zinc-blende tin carbide (F-43m) by MACE-MPA-0+D3(BJ) (machine-learned potential) → Hill shear modulus 49.64 GPa, polycrystalline Young's modulus (Hill) 135.0 GPa, elastic constant C11 194.7 GPa, elastic constant C12 143.7 GPa, elastic constant C44 77.36 GPa, isotropic Poisson ratio (VRH) 0.360
Sc2Nb2AuAg (Cm) by PET-OMat-S (machine-learned potential) → Hill shear modulus 33.97 GPa, polycrystalline Young's modulus (Hill) 91.79 GPa
HfZr3Si4S4 (I4mm) by PET-MAD-S 1.6+D3(BJ) (machine-learned potential) → Hill shear modulus 87.88 GPa, polycrystalline Young's modulus (Hill) 214.8 GPa, maximum phonon frequency at Γ (simulation cell) 389.9 cm^-1, ΔH_mix relative to ZrSiS (P4/nmm) and HfSiS (P4/nmm) -1.083 meV/atom, isotropic Poisson ratio (VRH) 0.222, polycrystalline longitudinal sound velocity 6.542 km/s
1T-hafnium disulfide (P-3m1) by PBE+D3(BJ) → Hill shear modulus 28.34 GPa, polycrystalline Young's modulus (Hill) 68.51 GPa, elastic constant C11 144.1 GPa, elastic constant C12 26.02 GPa, elastic constant C13 8.04 GPa, elastic constant C33 43.24 GPa
Sc5AlN6 (C2/m) by PET-MAD-S 1.6+D3(BJ) (machine-learned potential) → Hill shear modulus 174.0 GPa, polycrystalline Young's modulus (Hill) 410.4 GPa
FeCoNi2 (P4mm) by MEAM (force field) → Hill shear modulus 74.17 GPa, polycrystalline Young's modulus (Hill) 197.1 GPa, elastic constant C11 348.4 GPa, elastic constant C12 82.88 GPa, elastic constant C13 147.3 GPa, elastic constant C33 274.8 GPa
Cs2Rb2Au7Sn2 (R3m) by PET-OMat-S (machine-learned potential) → Hill shear modulus 10.46 GPa, polycrystalline Young's modulus (Hill) 28.33 GPa, maximum phonon frequency at Γ (simulation cell) 166.1 cm^-1, ΔH_mix relative to Cs4Au7Sn2 (R-3m) and Rb4Au7Sn2 (R-3m) 0.805 meV/atom, isotropic Poisson ratio (VRH) 0.354, polycrystalline longitudinal sound velocity 2.393 km/s
GaAlB4N6 (P3m1) by PBE → Hill shear modulus 189.2 GPa, polycrystalline Young's modulus (Hill) 460.5 GPa, elastic constant C11 515.9 GPa, elastic constant C12 144.6 GPa
SnPb2SiGe4 (Amm2) by PET-MAD-S 1.6 (machine-learned potential) → Hill shear modulus 24.31 GPa, polycrystalline Young's modulus (Hill) 63.02 GPa, maximum phonon frequency at Γ (simulation cell) 338.6 cm^-1, ΔH_mix relative to SnSi3Ge4 (Amm2) and SnPb3Ge4 (Amm2) 31.43 meV/atom, isotropic Poisson ratio (VRH) 0.296, polycrystalline longitudinal sound velocity 3.673 km/s
PdAuSn8 (C222) by PET-OMAD-S (machine-learned potential) → Hill shear modulus 11.62 GPa, polycrystalline Young's modulus (Hill) 32.77 GPa, isotropic Poisson ratio (VRH) 0.410, polycrystalline longitudinal sound velocity 2.977 km/s, aggregate shear-wave velocity VS 1.161 km/s, Debye temperature derived from elastic moduli 135.6 K
Li2MgSnGe2 (R3m) by PET-MAD-S 1.6 (machine-learned potential) → Hill shear modulus 29.48 GPa, polycrystalline Young's modulus (Hill) 71.93 GPa, elastic constant C11 80.56 GPa, elastic constant C12 25.67 GPa, elastic constant C13 20.48 GPa, elastic constant C33 91.31 GPa
In6P5As (Cm) by PET-MAD-S 1.6 (machine-learned potential) → Hill shear modulus 28.60 GPa, polycrystalline Young's modulus (Hill) 74.53 GPa
Cu2InAlO4 (P-3m1) by MACE-MPA-0 (machine-learned potential) → Hill shear modulus 42.74 GPa, polycrystalline Young's modulus (Hill) 115.5 GPa, elastic constant C11 172.8 GPa, elastic constant C12 81.48 GPa, elastic constant C13 87.91 GPa, elastic constant C33 378.4 GPa
germanium monosulfide (GeS) (R3m) by rVV10 → Hill shear modulus 24.32 GPa, polycrystalline Young's modulus (Hill) 60.96 GPa, elastic constant C11 97.75 GPa, elastic constant C12 31.93 GPa, elastic constant C13 28.09 GPa, elastic constant C33 39.48 GPa
Ba3Sr3P4O16 (C2/m) by SevenNet-0+D3(BJ) (machine-learned potential) → Hill shear modulus 35.50 GPa, polycrystalline Young's modulus (Hill) 92.51 GPa
Y2Sc3N5 (Immm) by LDA → Hill shear modulus 150.9 GPa, polycrystalline Young's modulus (Hill) 362.4 GPa, isotropic Poisson ratio (VRH) 0.201
L12 AgPt3 (Pm-3m) by EAM (force field) → Hill shear modulus 64.89 GPa, polycrystalline Young's modulus (Hill) 179.6 GPa, enthalpy of mixing ΔH_mix with respect to pure Fm-3m silver and Fm-3m platinum 137.7 meV/atom, isotropic Poisson ratio (VRH) 0.384, polycrystalline longitudinal sound velocity 4.245 km/s, aggregate shear-wave velocity VS 1.843 km/s
InGa4As4Sb (R3m) by PET-OMat-S+D3(BJ) (machine-learned potential) → Hill shear modulus 31.41 GPa, polycrystalline Young's modulus (Hill) 79.99 GPa, elastic constant C11 104.5 GPa, elastic constant C12 38.06 GPa, elastic constant C13 30.83 GPa, elastic constant C33 121.0 GPa
beta-lutetium pyrosilicate by MACE-MPA-0 (machine-learned potential) → Hill shear modulus 70.67 GPa, polycrystalline Young's modulus (Hill) 183.9 GPa; vs experiment: Young's modulus = 178 GPa
Bi3SbO4Br4 (I4mm) by SevenNet-l3i5+D3(BJ) (machine-learned potential) → Hill shear modulus 22.00 GPa, polycrystalline Young's modulus (Hill) 55.17 GPa, maximum phonon frequency at Γ (simulation cell) 512.7 cm^-1, ΔH_mix relative to BiOBr (P4/nmm) and SbOBr (P4/nmm) -13.98 meV/atom, isotropic Poisson ratio (VRH) 0.254
Nb2VSi6 (C222) by PET-OMat-S (machine-learned potential) → Hill shear modulus 122.7 GPa, polycrystalline Young's modulus (Hill) 297.0 GPa
rock-salt sodium bromide (Fm-3m) by MACE-MPA-0 (machine-learned potential) → Hill shear modulus 11.37 GPa, polycrystalline Young's modulus (Hill) 28.35 GPa, elastic constant C11 37.73 GPa, elastic constant C12 9.15 GPa, elastic constant C44 9.75 GPa, isotropic Poisson ratio (VRH) 0.247; vs experiment: shear modulus = 11.6 GPa, Young's modulus = 28 GPa (cubic, 293 K, polycrystalline average calculated from single-crystal elastic data), C11 = 48 GPa (4.2 K), C12 = 9.9 GPa, C44 = 10.15 GPa (NaCl type, single crystal, 298 K, adiabatic), Poisson's ratio = 0.264 (rock salt, 295 K, Hill average of single-crystal elastic constants, ultrasonic pulse)
In3Al3N4P2 (P3m1) by MACE-MPA-0 (machine-learned potential) → Hill shear modulus 45.92 GPa, polycrystalline Young's modulus (Hill) 120.8 GPa, elastic constant C11 153.2 GPa, elastic constant C12 68.89 GPa, elastic constant C13 81.94 GPa, elastic constant C33 234.1 GPa
Ag3In2BiO6 (C2/m) by PBE → Hill shear modulus 22.59 GPa, polycrystalline Young's modulus (Hill) 62.85 GPa, maximum phonon frequency at Γ (simulation cell) 543.9 cm^-1, isotropic Poisson ratio (VRH) 0.391, polycrystalline longitudinal sound velocity 4.231 km/s, aggregate shear-wave velocity VS 1.787 km/s